First-principles data

SevenNet-0 (machine-learned potential) predicts that a neutral vacant Cd site (Va_{Cd}) in cubic RbCdF3 (40-atom supercell, referenced to the pure elements) has a formation enthalpy of 6.01 eV.
As measured, ZrO2 (P21/c) has a formation enthalpy of -1100.6 kJ/mol (monoclinic, 298 K). LDA gives monoclinic ZrO2 (P21/c) (remark: doubtful: it includes the strain energy of another functional's geometry) a heat of formation of -3.83 eV atom⁻¹.
r²SCAN predicts that Hf4ZrNbN6 (P3m1) has a N(E) within ~0.4 eV of E_F of 0.294 states/eV per atom.
GGA-PBEsol predicts that In substituting for Si in diamond cubic Si (Fd-3m) (1 in 54) has a ΔE_sub of 1.44 eV.
LDA predicts that a Ti atom occupying a W lattice site (Ti_{W}) in W-Mn-Sn compound WMn2Sn (Fm-3m) (25% Ti substitution) has a net spin magnetization integrated over the cell of 0.888 μB and a max. atomic spin moment m_s of 0.138 μB.
In the lab, NbO2 (distorted rutile, body-centred tetragonal, I41/a) shows a band gap of 0.88 eV (film, resistance versus temperature). r²SCAN gives Ta substituting for Nb in NbO2 (I41/a) (1 in 8) a theoretical max. energy gap near E_F of 1.782 eV and a theoretical HOMO-LUMO gap of 0.161 eV.
GGA-PBE gives InPb3Al8 (P-3m1) a theoretical band gap E_g of 0.00 eV.
GGA-PBEsol predicts that MgCdSe2 (I-42d) has a volume of 27.1 Å3/atom.
SevenNet-l3i5 (machine-learned potential) gives the Au-In-Sn compound AuInSn (R-3m) a Hill shear modulus of 5.42 GPa, a Young's modulus E in the Hill approximation of 15.75 GPa, an elastic stiffness c11 of 62.62 GPa, an elastic stiffness c12 of 51.93 GPa, an elastic stiffness c13 of 53.34 GPa and an elastic stiffness c33 of 61.91 GPa.
LDA predicts that the (110) face of rubidium bromide (RbBr) (Pm-3m) (t_film = 11.2 Å) has a valence band maximum below the vacuum level of 5.44 eV.
GGA-PBEsol gives the Ta-W-Co compound TaWCo4 (P-6m2) a N(E) within ~0.4 eV of E_F of 1.464 states/eV per atom.
PBE+D3(BJ) predicts that neutral antisite As on the P sublattice (As_{P}) in ordered InP0.25As0.75 (P3m1) (32-atom supercell, referenced to the pure elements) (remark: doubtful: it includes the strain energy of another functional's geometry) has a formation enthalpy of -0.09 eV.